Simulation summary

elemental rhodium; HSE06; compression modulus 295 GPa [measured: bulk modulus 280.1 GPa (fcc)]
CsBiGeS4 (P21/c); RPBE; mean atomic volume 35 A^3/atom [measured: volume 28.72 Å³/atom (153 K, diffraction)]
calcium magnesium disilicate diopside; revTPSS; calculated direct gap Eg^dir 5.21 eV
caesium bismuth telluride (C2/m); vdW-DF-cx; formation energy per atom -0.4 eV/atom
CdI2-type titanium(IV) telluride; revPBE+D3; mean atomic volume 24 A^3/atom [measured: volume 26.76 Å³/atom (diffraction)]
zinc blende beryllium monosulfide (F-43m); MACE-MPA-0 (a learned potential that was trained on PBE), at its own relaxed structure and not DFT's; formation energy per atom -1.1 eV/atom [measured: formation enthalpy -56.1 kcal/mol (298 K)]
gallium(III) antimonide; r²SCAN+D3; isotropic modulus of rigidity 35.4 GPa; Young's modulus of a randomly oriented polycrystal 87.7 GPa; orientation-averaged Poisson's ratio 0.238; C11 89.0 GPa; C12 39.2 GPa; C13 39.2 GPa [measured: shear modulus 34.2 GPa (isotropic average of measured elastic constants), Young's modulus 88 GPa (zincblende, isotropic polycrystal average), Poisson's ratio 0.248 (isotropic average of measured elastic constants), C11 88.39 GPa (298 K, ultrasonic wave velocities), C12 40.3 GPa (at 298 K, from ultrasonic wave velocities)]
potassium lead chloride (P2_1/c); vdW-DF3-opt2 (remark: it relaxed far from the starting structure); C33 39.2 GPa; C44 13.0 GPa; C66 16.9 GPa
spinel cobalt(II) chromite; optB88-vdW; magnetic moment per atom 0.0 μ_B/atom [measured: net moment 0.0114 μB/atom (the net moment of a conical spiral, on a single crystal)]
cubic dimagnesium germanide; PBE; compression modulus 50 GPa [measured: bulk modulus 54.6 GPa (Voigt average from measured stiffnesses)]
niobium iron antimonide (F-43m); vdW-DF3-opt2; isotropic modulus of rigidity 82.3 GPa; Young's modulus of a randomly oriented polycrystal 213 GPa; orientation-averaged Poisson's ratio 0.296; C11 324 GPa; C12 99.1 GPa; C13 99.1 GPa
NdGaO3 (Pnma); revPBE+D3; mean atomic volume 12 A^3/atom [measured: volume 11.44 Å³/atom (diffraction)]